DFT results

Task: estimate the Meep, on r2SCAN with the gap of HSE06 result for two-layer pseudowollastonite (monocalcium silicate).
Answer: wire-grid extinction ratio at 193 nm 0.0 dB and wire-grid transmittance at 193 nm 96 %

Q: What does HSE06 hybrid DFT give for lanthanum copper oxysulfide [P4/nmm]?
A: The formation energy is -2.2 eV per atom.

Task: estimate the r2SCAN meta-GGA result for B2 nickel monosilicide(110) surface [Pm-3m] (no spin).
Answer: work function 4.7 eV
As measured, NiSi (Pnma) has a work function of 4.82 eV.

Q: What does DFT (PBEsol) give for Na3BP2 [P21/c] (compare: mixture)?
A: The volume in PBEsol is 22.51 Å³ per atom and the formation energy in PBEsol is -0.292 eV per atom.
In experiments on it, the volume is 23.12 Å³/atom (diffraction).

Task: estimate the r2SCAN+rVV10 result for SnAsSe3 [R3m].
Answer: net magnetic moment 0.0 μB per atom

Task: estimate the r2SCAN with independent particles and HSE06's gap, where absorption reaches 1 per μm result for In<sub>2</sub>Ti<sub>2</sub>O<sub>7</sub> [C2/m] (gap: HSE06, wavelength: 589, thickness: 500).
Answer: photon energy at which absorption reaches 1 per μm 5.00 eV

Q: What does r2SCAN meta-GGA give for Ti<sub>4</sub>TaN<sub>5</sub> [I4/m]?
A: The resistivity at 300 K of a square wire 8 nm wide in r2SCAN is 24.3 μΩ cm.

Task: estimate the HSE06 hybrid DFT result for Gd<sub>3</sub>Y<sub>5</sub>O<sub>12</sub> [P1].
Answer: theoretical band gap 5.4 eV

Task: estimate the Boltzmann equation in r2SCAN result for LiGeTe<sub>2</sub> [P-1].
Answer: mean width of the phonons, as a share of their frequency, in r2SCAN at 300 K 18.2 %

Task: estimate the r2SCAN meta-GGA result for La(IO<sub>3</sub>)<sub>3</sub> [Cc].
Answer: electronic permittivity 3.97, lowest optical vibration at Γ 15 cm⁻¹, highest vibration at Γ, with the longitudinal shift 857 cm⁻¹ and mean frequency of the polar vibrations 46 cm⁻¹

Task: estimate the G0W0 from r2SCAN (with r2SCAN's spin-orbit coupling added) result for Ga<sub>4</sub>GeSb<sub>2</sub>Te [I-4].
Answer: theoretical least direct gap by G0W0 with spin-orbit coupling 0.68 eV and theoretical excess of the least direct gap over the band gap by G0W0 with spin-orbit coupling 0.00 eV

Task: estimate the r2SCAN meta-GGA result for the (102) surface of TaNiP2 [Pnma] (no spin).
Answer: surface energy 1.7 J/m²

Q: What does r2SCAN meta-GGA give for HfCoSi [Pnma]?
A: The volume is 14 Å³ per atom.

Task: estimate the PBE0 result for barium metaantimonate [P-31m].
Answer: electronic permittivity 3.10, lowest optical vibration at Γ 90 cm⁻¹ and highest vibration at Γ, with the longitudinal shift 695 cm⁻¹

Q: What does HSE06 hybrid DFT give for KAg<sub>2</sub>AsO<sub>4</sub> [I-42m]?
A: The theoretical band gap is 1.8 eV.

Task: estimate the r2SCAN, from the elastic constants result for TiSi<sub>2</sub>O<sub>6</sub> [C2/c].
Answer: longitudinal sound speed of a polycrystal 8.13 km/s, shear sound speed of a polycrystal 4.75 km/s and Debye temperature from the elastic constants 690 K

Task: estimate the r2SCAN meta-GGA result for Sc<sub>2</sub>MgN(10-10) surface [P6<sub>3</sub>/mmc].
Answer: work function 3.3 eV

Task: estimate the the Boltzmann equation for a metal (r2SCAN, scaled by Ziman's formula, with PBEsol's spin-orbit correction) result for Sr<sub>2</sub>Au [Pnnm].
Answer: phonon-limited resistivity at 77 K by Ziman's formula in r2SCAN, with any correction for spin-orbit coupling 5.85 μΩ cm

Task: estimate the r2SCAN meta-GGA result for Cu2GeSe2S [Imm2].
Answer: density 5.27 g/cm³, energy above competing phases 33 meV/atom, cohesive energy 3.59 eV/atom and states at Fermi level 0.15 per eV per atom

Task: estimate the r2SCAN meta-GGA result for orthorhombic yttrium ultraphosphate.
Answer: shear modulus 36 GPa and Young's modulus 93 GPa

Task: estimate the r2SCAN+rVV10, for the best-conducting or the mean polarisation result for Sr<sub>2</sub>Au<sub>3</sub>As [Imm2] (remark: above a zero of ε1 at 1.19 eV that is too damped to count).
Answer: energy of the lowest plasmon for the best-conducting or the mean polarisation 11.72 eV

Task: estimate the r2SCAN meta-GGA result for LiCuZrTe<sub>3</sub>(101) surface [Pnma].
Answer: surface energy 0.2 J/m²

Task: estimate the r2SCAN meta-GGA result for LiNdSb<sub>2</sub> [P4/nmm] (remark: 4f moments left out).
Answer: net magnetic moment 0.0 μB per atom

Q: What does HSE06 hybrid DFT give for MgGa2GeN4 [I-42m]?
A: The theoretical least direct gap is 3.45 eV, the theoretical band gap with spin-orbit coupling is 3.44 eV, the density is 5.27 g/cm³ and the energy above competing phases is 26 meV/atom.